DFT results

Task: estimate the PBEsol result for InAlN$_2$ (indium aluminum nitride) (No. 8) ((100)-plane biaxial strain: +1.2%).
Answer: volume 13 Å³ per atom

Task: estimate the PBEsol result for MgGeN$_2$ (No. 160) ((0001)-plane biaxial strain: +1.5%).
Answer: volume 12 Å³ per atom

Task: estimate the PET-OMat-S (machine-learned potential) result for Fe$_3$InO$_6$ (iron indium oxide) (No. 146).
Answer: volume 11 Å³ per atom

Q: What does EAM (force field) give for the Ti-W compound Ti$_3$W$_4$ (No. 69)?
A: The volume is 17 Å³ per atom.

Task: estimate the LDA result for B$_6$N$_5$P (No. 189).
Answer: volume 10 Å³ per atom

Q: What does PBE give for SiSn (No. 160) ((0001)-plane biaxial strain: -3%)?
A: The volume is 27 Å³ per atom.

Task: estimate the PET-OMAD-S (machine-learned potential) result for MgAl$_4$ZrN$_6$ (magnesium aluminum zirconium nitride) (No. 8).
Answer: volume 11 Å³ per atom

Task: estimate the PET-OMAD-S (machine-learned potential) result for the Ti-Ta compound TiTa (No. 65).
Answer: volume 17 Å³ per atom

Q: What does PBEsol give for VNbO$_4$ (vanadium niobium oxide) (No. 119) (nonmagnetic calculation)?
A: The volume is 11 Å³ per atom.

Q: What does optB88-vdW give for LiGaO$_2$ (lithium gallium oxide) (No. 92)?
A: The volume is 12 Å³ per atom.
As measured, LiGaO2 (Pna21) has a volume of 10.75 Å³/atom (diffraction).

Q: What does PBE give for Sc$_2$AlN$_3$ (scandium aluminum nitride) (No. 12)?
A: The volume is 11 Å³ per atom.

Task: estimate the EAM (force field) result for the Fe-Ni compound Fe$_7$Ni (No. 12) ((001)-plane biaxial strain: -2%).
Answer: volume 11 Å³ per atom

Task: estimate the GFN1-xTB (tight binding) result for AlGa$_3$N$_4$ (aluminum gallium nitride) (No. 156).
Answer: volume 13 Å³ per atom

Q: What does LDA give for BiVC$_2$ (bismuth vanadium carbide) (No. 160)?
A: The volume is 16 Å³ per atom.

Q: What does LDA give for Cd$_2$ZnF$_6$ (cadmium zinc fluoride) (No. 71) (under an applied pressure of 6 GPa)?
A: The volume is 11 Å³ per atom.

Q: What does PBE give for full-Heusler MnCo$_2$Si?
A: The volume is 11 Å³ per atom.
In experiments on MnCo2Si (Fm-3m), the volume is 11.09 Å³/atom (diffraction).

Task: estimate the SevenNet-0+D3(BJ) (machine-learned potential) result for Li8PbO6 (R-3) (+0.8% uniaxial strain along [0001]).
Answer: volume 9 Å³ per atom
As measured, unstrained Li8PbO6 (R-3) has a volume of 9.24 Å³/atom (diffraction).

Task: estimate the PBE result for the Hf-Zr-Mo compound HfZrMo$_4$ (No. 216) (uniaxially strained by -3% along [001]).
Answer: volume 18 Å³ per atom

Q: What does PET-OMat-S (machine-learned potential) give for MoPt2-type VPt$_2$ ((100)-plane biaxial strain: +1.2%)?
A: The volume is 15 Å³ per atom.
As measured, unstrained VPt2 (Immm) has a volume of 14.39 Å³/atom (diffraction).

Q: What does PBE+D3(BJ) give for MgHgI$_4$ (magnesium mercury iodide) (No. 115)?
A: The volume is 40 Å³ per atom.

Task: estimate the LDA result for Co$_2$Ni$_2$SiGe$_3$ (No. 6) ((001)-plane biaxial strain: +1.6%).
Answer: volume 12 Å³ per atom

Task: estimate the MACE-MPA-0 (machine-learned potential) result for Ga3AlP3As (Amm2).
Answer: volume 21 Å³ per atom

Task: estimate the LDA result for NbP (niobium phosphide) (No. 109).
Answer: volume 15 Å³ per atom

Task: estimate the MACE-MPA-0 (machine-learned potential) result for ScGaAl$_2$N$_4$ (scandium gallium aluminum nitride) (No. 6).
Answer: volume 12 Å³ per atom

Task: estimate the PET-OMat-S (machine-learned potential) result for Pb$_2$FeNbO$_6$ (lead iron niobium oxide) (No. 38).
Answer: volume 14 Å³ per atom

Task: estimate the PBE result for Li$_2$TiO$_3$ (lithium titanium oxide) (No. 15) ((001)-plane biaxial strain: -1.6%).
Answer: volume 9 Å³ per atom

Q: What does PBE give for HfSiC2 (R3m)?
A: The volume is 13 Å³ per atom.

Q: What does PBEsol give for LiNO3 (R-3c) (+1.5% uniaxial strain along [11-20])?
A: The volume is 10 Å³ per atom.

Task: estimate the MEAM (force field) result for Mn2FeCo (Pmmm) (+0.5% biaxial strain in the (001) plane) (remark: doubtful: it relaxed to a cell whose proportions differ from the given one's by over 8%).
Answer: volume 12 Å³ per atom

Task: estimate the LDA result for Si$_3$Ge$_2$Sn (No. 156) ((0001)-plane biaxial strain: +2.4%).
Answer: volume 23 Å³ per atom

Task: estimate the PBEsol result for Mn2SSe (P-6m2) (at 4 GPa).
Answer: volume 13 Å³ per atom

Q: What does r²SCAN give for the Ti-Ta-Ru-Cu compound Ti$_3$Ta$_3$Ru$_4$Cu$_2$ (No. 164)?
A: The volume is 15 Å³ per atom.